Calculated properties

compound & space group & case & method & result & observed \\
\hline
FeVF$_{6}$ & P2$_{1}$/c, #14 & element: Fe & PBEsol+U+V & average linear-response Hubbard U 5.83 eV; mean linear-response V (metal–ligand) 1.29 eV; PBEsol+U+V d-orbital weight at the VBM 62 % & - \\
Hf$_{3}$TeSe$_{2}$S$_{3}$ & Cm, #8 & - & r²SCAN+rVV10 & volume 26 Å³ per atom & - \\
ordered HgBr$_{0.5}$Cl$_{0.5}$ & I4mm, #107 & gap: HSE06, wavelength: 589, thickness: 500 & r²SCAN+rVV10 & calculated Kane energy at the minimum direct band gap 6.24 eV & - \\
Rb2NaVO4 & P21/m & - & r²SCAN & volume 18 Å³ per atom & - \\
MnF$_{3}$ & C2/c, #15 & - & r²SCAN+U & maximum magnetic moment on an individual atom 3.31 μ_B; energetic preference for ferromagnetism over the lowest-lying alternative ordering 8.8 meV per magnetic atom & ordered moment = 4 μB (monoclinic, for Mn, 4.2 K) \\
rock-salt SnTe & - & - & r²SCAN+rVV10 & ΔH$_{f}$ -0.3 eV per atom & formation enthalpy = -60.6 kJ/mol (give or take 0.043, at 298 K, by mass spectrometry of the vapour) \\
Al$_{2}$Te$_{3}$ & Cc, #9 & gap: HSE06, wavelength: 589, thickness: 500 & an independent-particle absorption spectrum (r²SCAN+rVV10, shifted to HSE06's gap) & calculated offset of the absorption edge above E$_{g}$ 0.25 eV; 589 nm refractive index 3.01; birefringence Δn at 589 nm 0.080 & - \\
MgMnTiO$_{4}$ & Imma, #74 & - & r²SCAN+U & smaller of the donor d-orbital contribution to the VBM and the acceptor d-orbital contribution to the CBM 46 % & - \\
ZrNBr & P$\bar{3}$m1, #164 & - & r²SCAN+rVV10 & volume 20 Å³ per atom & ZrNBr (Pmmn): volume = 21.37 Å³/atom (diffraction) \\
KNi$_{2}$P$_{2}$ & I4/mmm, #139 & compare: structure & LDA & LDA equilibrium volume 17.03 Å³ per atom; energy of formation ΔE$_{f}$ (DFT-LDA) -0.562 eV per atom & - \\
Na$_{4}$(BO$_{3}$)Cl & P$\bar{6}$m2, #187 & - & GGA-PBE & net magnetization 0.0 μ_B/atom & - \\
ReMn$_{3}$H$_{2}$ & P$\bar{3}$m1, #164 & - & GGA-PBE & volume 8 Å³ per atom & - \\
Sr$_{2}$Zn$_{2}$ZrN$_{4}$ & R$\bar{3}$m, #166 & - & r²SCAN & ΔH$_{f}$ -0.9 eV per atom & - \\
SrBe$_{2}$Ge$_{2}$O$_{7}$ & Pmn2$_{1}$, #31 & - & r²SCAN & ΔH$_{f}$ -2.5 eV per atom & - \\
Sc$_{4}$Hf$_{4}$Ni$_{2}$Al$_{9}$ & P$\bar{6}$m2, #187 & without spin polarization & r²SCAN & volume 17 Å³ per atom & - \\
Lu$_{2}$Ni$_{2}$Sn & Immm, #71 & - & r²SCAN & ΔH$_{f}$ -0.6 eV per atom & - \\
ordered BeBr$_{0.5}$Cl$_{1.5}$ & C2, #5 & - & HSE & volume 23 Å³ per atom & - \\
TaRu$_{2}$B & Fm$\bar{3}$m, #225 & - & r²SCAN & ρ$_{calc}$ 12.59 g cm⁻³; cohesive energy 6.77 eV per atom; density of states at the Fermi energy 0.03 per eV per atom & - \\
CdI2-type TiCl2 & P-3m1 & - & r²SCAN & ΔH$_{f}$ -1.8 eV per atom & formation enthalpy = -122.4 kcal/mol, or -1.769 eV/atom (298 K, disproportionation equilibrium) \\
Mg(OH)2 & Fdd2 & - & r²SCAN+D3 & ΔH$_{f}$ -1.9 eV per atom & Mg(OH)2 (P-3m1): formation enthalpy = -924.2 kJ/mol (298 K, crystalline) \\
Cs$_{2}$Ta$_{3}$I$_{6}$Cl$_{3}$ & C2/m, #12 & - & HSE & calculated direct band gap 1.74 eV; calculated E$_{gap}$ with SO coupling 1.63 eV & - \\
NbTeSCl$_{2}$ & Cm, #8 & - & HSE & calculated direct band gap 1.60 eV & - \\
Ta$_{2}$BeB & Amm2, #38 & - & GGA-PBE & ΔH$_{f}$ -0.6 eV per atom & - \\
AlZr$_{4}$RuI$_{4}$ & P$\bar{3}$m1, #164 & - & rev-vdW-DF2 & net magnetization 0.0 μ_B/atom & - \\
Rb$_{2}$SrHfO$_{4}$ & P2/c, #13 & compare: mixture & LDA against the same mixture & energy above the competing phase assemblage in the local-density approximation -7 meV atom⁻¹ & - \\
Li2MgF4 & R-3m & - & r²SCAN+rVV10 & ΔH$_{f}$ -3.3 eV per atom & - \\
AcAs & Fm$\bar{3}$m, #225 & - & HSEsol & net magnetization 0.0 μ_B/atom & - \\
Y$_{5}$Ni$_{4}$ & Immm, #71 & - & r²SCAN & net magnetization 0.1 μ_B/atom & - \\
RbCoFeF$_{7}$ & P4mm, #99 & - & r²SCAN & ρ$_{calc}$ 3.67 g cm⁻³; cohesive energy 4.18 eV per atom & - \\
B19 Mg$_{0.5}$Cd$_{0.5}$ & - & - & r²SCAN & ρ$_{calc}$ 5.44 g cm⁻³; decomposition energy (negative if stable) -32 meV atom⁻¹; cohesive energy 1.50 eV per atom; density of states at the Fermi energy 0.27 per eV per atom & - \\
Co$_{2}$O(PO$_{4}$) & I4$_{1}$/amd, #141 & - & GGA-PBE & net magnetization 0.0 μ_B/atom & - \\
CsPbBr$_{3}$ & P6$_{3}$/mmc, #194 & - & HSE & calculated direct band gap 3.77 eV & - \\